LuAgF4 (P4/mmm)
functional: HSE06
calculated lowest direct bandgap: 4.657 eV
median of the optical transition energies: 14.49 eV

AlSr₂AsO₆ (Fm3̄m), [111] axis strained uniaxially by -1%
functional: AM05
calculated lowest direct bandgap: 1.524 eV

In4Ga2P3As3 (Pmm2)
functional: PBEsol
calculated lowest direct bandgap: 0.160 eV

Sr₃OSe₂ (P3̄m1), lattice fixed to that of Sr₃OS₂
functional: PBEsol
calculated lowest direct bandgap: 2.290 eV

SnTi₂ZrS₈ (P2/m)
functional: HSE12s
calculated lowest direct bandgap: 1.306 eV

Al₂CuAgSe₄ (I4̄2m)
functional: PBEsol+D3(BJ)
calculated lowest direct bandgap: 0.660 eV

SnZnCu₂Se₃S (Cm)
functional: HSE03
calculated lowest direct bandgap: 0.611 eV
measured: Cu2ZnSn(S0.25Se0.75)4 (alloy, kesterite, I-4): optical gap = 1.1 eV (film, solar cell absorber, S/(S+Se) ratio by EDS, external quantum efficiency)

Mg₂SSe (P4̄m2), [001] axis strained uniaxially by +2.4%
functional: HSE06
calculated lowest direct bandgap: 3.796 eV

Na₂K₄AsSb (P6̄m2)
functional: r²SCAN0
calculated lowest direct bandgap: 1.630 eV

clausthalite (PbSe), +2.4% (110) biaxial strain
functional: HSE06
calculated lowest direct bandgap: 0.856 eV
strain-induced change in total energy: 9.611 meV atom⁻¹
mean biaxial stress (tension positive): 2.110 GPa
measured: unstrained PbSe (rocksalt, Fm-3m): smallest direct gap = 0.29 eV (300 K)

AlGa2AsO7 (Cm)
functional: M06-SX
calculated lowest direct bandgap: 5.713 eV

Cu₂SrO₄ (Pmna)
functional: DD-r²SCANH
calculated lowest direct bandgap: 2.626 eV

SnCd₃Se₄ (I4̄2m)
functional: WC
calculated lowest direct bandgap: 1.459 eV

Cd₃Se₂Te (Imm2)
functional: MS2
calculated lowest direct bandgap: 0.745 eV

La₂O₂BrI (P4mm)
functional: r²SCAN+D3(BJ)
calculated lowest direct bandgap: 3.897 eV

SnGe7Si4 (P1), -0.8% biaxial strain in the (001) plane
functional: HSE06
calculated lowest direct bandgap: 1.127 eV

La₄N₂S₃ (C2/c), [010] axis strained uniaxially by -1.5%
functional: HSE06
calculated lowest direct bandgap: 2.693 eV

2H-CuScO₂ (P6₃/mmc), under an applied pressure of 5 GPa
functional: LDA
calculated lowest direct bandgap: 2.394 eV
measured: CuScO2 (3-layer polytype, R-3m) at ambient pressure: optical gap = 3.88 eV (powder, UV-vis absorption spectra)

MgBa₂Se₂I₂ (I4/mmm), lattice fixed to that of Ba₂MgS₂I₂
functional: HSE06
calculated lowest direct bandgap: 3.011 eV

AuYBa₂O₆ (Fm3̄m)
functional: HSE06
calculated lowest direct bandgap: 3.343 eV

ZnCd₇Se₈ (P3m1)
functional: DD-RSH-CAM
calculated lowest direct bandgap: 1.989 eV

SnMgTe₂ (P3m1)
functional: HSE06
calculated lowest direct bandgap: 1.867 eV

Al3PAsSb (P3m1), +1.6% biaxial strain in the (11-20) plane
functional: M11-L
calculated lowest direct bandgap: 1.207 eV

cubic Hf3N4 (I-43d), -3% uniaxial strain along [110]
functional: LDA
calculated lowest direct bandgap: 0.824 eV
measured: unstrained Hf3N4 (I-43d): band gap = 1.8 eV (at an unstated temperature, by x-ray absorption and emission)

BeZnTe2 (I-42d)
functional: evGW@r²SCAN
calculated lowest direct bandgap: 3.086 eV

InSrNaF₆ (P312)
functional: rMS-RPBEl
calculated lowest direct bandgap: 6.009 eV

Al₂InN₃ (P3m1)
functional: AM05
calculated lowest direct bandgap: 1.034 eV

Al7As4Sb3 (R3m)
functional: HISS+SOC
calculated lowest direct bandgap: 1.337 eV

ε-InSe (P6̄m2), [112̄0] axis strained uniaxially by +0.5%
functional: LDA
calculated lowest direct bandgap: 0.149 eV
measured: unstrained InSe (P-6m2): band gap = 1.31 eV (4 K, near-band-edge photoluminescence peak)

NbBiBa₂O₆ (R3̄), +2% (0001) biaxial strain
functional: HSE06
calculated lowest direct bandgap: 3.184 eV
measured: NbBiBa2O6 (double perovskite, R-3): smallest direct gap = 3.24 eV (film, UV-vis transmission and reflection)

ZrSSe (Pmn2₁)
functional: rVV10
calculated lowest direct bandgap: 0.726 eV

Si₇C (P4̄m2)
functional: M06-SX
remark: doubtful
calculated lowest direct bandgap: 0.208 eV